{"formula": "NaCl-type sodium bromide", "xc": "GGA-PBEsol", "formation energy [eV/atom]": -1.6, "observed": "formation enthalpy -361 kJ/mol (compiled standard enthalpy)"}
{"formula": "NbS2Cl2", "sg": "C2/m", "xc": "MS2", "formation energy [eV/atom]": -1.1}
{"formula": "antifluorite dilithium telluride", "sg": "Fm3̄m", "xc": "RPBE", "formation energy [eV/atom]": -1.0, "observed": "formation enthalpy -355.64 kJ/mol (298.15 K)"}
{"formula": "orthorhombic Bi₆Cu₃IS₁₀", "sg": "Pnma", "xc": "RPBE", "formation energy [eV/atom]": -0.3}
{"formula": "Tm2ZnS4", "sg": "Pnma", "xc": "BEEF-vdW", "formation energy [eV/atom]": -1.7}
{"formula": "antifluorite disodium selenide", "xc": "PBE0", "formation energy [eV/atom]": -1.2, "observed": "formation enthalpy -343.2 kJ/mol"}
{"formula": "low-barium disilicate", "xc": "PBE0", "formation energy [eV/atom]": -3.1, "observed": "formation enthalpy -609 kcal/mol (298 K)"}
{"formula": "aluminium antimonide (AlSb)", "xc": "BLYP", "formation energy [eV/atom]": -0.4, "observed": "formation enthalpy -50.2 kJ/mol (zincblende, 300 K)"}
{"formula": "monoclinic thallous telluride (Tl₂Te)", "sg": "C2/c", "xc": "r²SCAN, corrected for spin-orbit coupling", "formation energy [eV/atom]": -0.3, "observed": "formation enthalpy -92 kJ/mol (298 K)"}
{"formula": "β-cadmium tellurite", "xc": "vdW-DF2", "formation energy [eV/atom]": -1.2, "observed": "CdTeO3 (amorphous): formation enthalpy -618 kJ/mol"}
{"formula": "orthorhombic B₃NO₁₀Pb₃", "sg": "Pnma", "xc": "DFT-LDA", "formation energy [eV/atom]": -1.9}
{"formula": "orthorhombic magnesium tetraboride (MgB₄)", "sg": "Pnma", "xc": "r²SCAN+D4", "formation energy [eV/atom]": -0.2, "observed": "formation enthalpy -105.1 kJ/mol (298 K)"}
{"formula": "L12 Rh₃Sc", "xc": "BLYP", "formation energy [eV/atom]": -0.7, "observed": "formation enthalpy -207 kJ/mol (give or take 0.015, by direct synthesis calorimetry)"}
{"formula": "hexagonal copper(II) sulphide", "xc": "LAK", "formation energy [eV/atom]": -0.3, "observed": "formation enthalpy -53 kJ/mol (hexagonal)"}
{"formula": "PbCu2O2", "sg": "C2/c", "xc": "HSEsol", "formation energy [eV/atom]": -0.7}
{"formula": "Pb4FeSb6S14", "sg": "P21/c", "xc": "revPBE+D3", "remark": "D3 may have made this false", "formation energy [eV/atom]": -0.5}